Crystal & Space group & System & Theory & Volume [Å³/atom] & experiment \\
\hline
Co$_{2}$NiGa & P4/mmm & - & DFT (PBEsol) & 11.1 & - \\
Mg3AlN3 & P63/mmc & - & PET-OMat-S (machine-learned potential) & 14.1 & - \\
Pb$_{2}$Mo$_{2}$NO$_{5}$ & P4/mmm & - & r2SCAN meta-GGA & 12.7 & - \\
Mg$_{2}$AgGaTe$_{3}$Se & Cm & - & r2SCAN meta-GGA & 30.4 & - \\
W$_{2}$Mo$_{2}$SeTe$_{7}$ & P3m1 & - & rev-vdW-DF2 & 24.8 & - \\
MgZrTe2 & P63/mmc & at 0.5 GPa & PET-OMAD-S (machine-learned potential) & 24.2 & - \\
RhPt$_{2}$Cu$_{4}$Ni & I4/mmm & biaxial ε$_{∥}$ = -1.5%, (001) plane & HSE06 hybrid DFT & 12.8 & - \\
Pb$_{3}$Cd$_{2}$Se$_{5}$ & R-3m & uniaxial strain ε = +1% along [11-20] & SevenNet-0 (machine-learned potential) & 27.4 & - \\
lithium superoxide (LiO$_{2}$) & Pnnm & - & r2SCAN meta-GGA & 8.4 & volume 9.61 Å³/atom (diffraction) \\
BaSrZn$_{2}$Sn$_{2}$ & P-3m1 & biaxial ε$_{∥}$ = -0.8%, (0001) plane & r2SCAN meta-GGA & 29.6 & - \\
WPt$_{4}$Cu$_{3}$ & I4/mmm & - & DFT (PBEsol) & 13.8 & - \\
LT-TiPtGe & - & - & PET-OMat-S (machine-learned potential) & 17.9 & - \\
Sc$_{2}$Ti$_{6}$N & Fm-3m & uniaxial strain ε = -3% along [001] & DFT (PBEsol) & 16.2 & - \\
TaCo$_{2}$ & I4$_{1}$/amd & - & EAM (force field) & 12.8 & TaCo2 (Fd-3m): volume 12.59 Å³/atom (diffraction) \\
NiAs-type niobium monosulfide & P6$_{3}$/mmc & - & BLYP & 16.8 & volume 15.42 Å³/atom (diffraction) \\
FeMnSe$_{3}$ & P2$_{1}$/m & - & DFT (PBEsol) & 16.9 & - \\
Cu3SbTe4 & Pmm2 & Amm2 order & DFT (PBEsol) & 27.3 & - \\
Pb$_{3}$P$_{2}$Se$_{6}$ & P-3 & uniaxial strain ε = -1% along [1-100] & r2SCAN meta-GGA & 28.8 & - \\
Pd$_{2}$Au$_{3}$CoIn$_{3}$ & P-62m & pressure: 5 GPa & DFT (PBEsol) & 16.4 & - \\
sodium hexafluoroaluminate (Na$_{3}$AlF$_{6}$) & I4/mmm & pressure: 20 GPa & HSE06 hybrid DFT & 11.2 & Na3AlF6 (P21/c) at ambient pressure: volume 11.72 Å³/atom (diffraction) \\
NdAlSi2 & P-3m1 & +0.8% biaxial strain in the (0001) plane & HISS & 20.6 & - \\
orthorhombic Ag$_{4}$NdLa$_{2}$Mg$_{4}$ & Immm & - & MACE-MPA-0 (machine-learned potential) & 25.0 & - \\
Pb$_{5}$SSe$_{4}$ & Immm & - & HSE06 hybrid DFT & 28.8 & - \\
Sc$_{4}$CSeS$_{2}$ & Cccm & - & DFT (PBEsol) & 16.7 & - \\